scheelite-type KTcO4, external pressure of 12 GPa
functional: r2SCAN meta-GGA
volume: 13.3 Å³/atom
experiment: KTcO4 (I41/a) at ambient pressure: volume 16.99 Å³/atom (diffraction)

IrPt2PdSi4 [Pm], +1% biaxial strain in the (001) plane
functional: DFT (PBE)
density of electronic states g(E) within roughly 0.2 eV on either side of the Fermi level: 0.249 states/eV per atom
energy relative to the unstrained structure: 2.607 meV atom⁻¹
average of the two in-plane principal stresses (tension taken as positive): 2.755 GPa

Nb3MoSi8 [P2/m, #10]
functional: DFT (PBE)
calculated band-gap energy: 0.00 eV

rhombohedral BaTiO3, +1.2% (0001) biaxial strain
functional: DFT-LDA
harmonic average of the effective mass of holes over crystal directions: 1.276 m_e
energy relative to the unstrained structure: 3.576 meV atom⁻¹
average of the two in-plane principal stresses (tension taken as positive): 4.137 GPa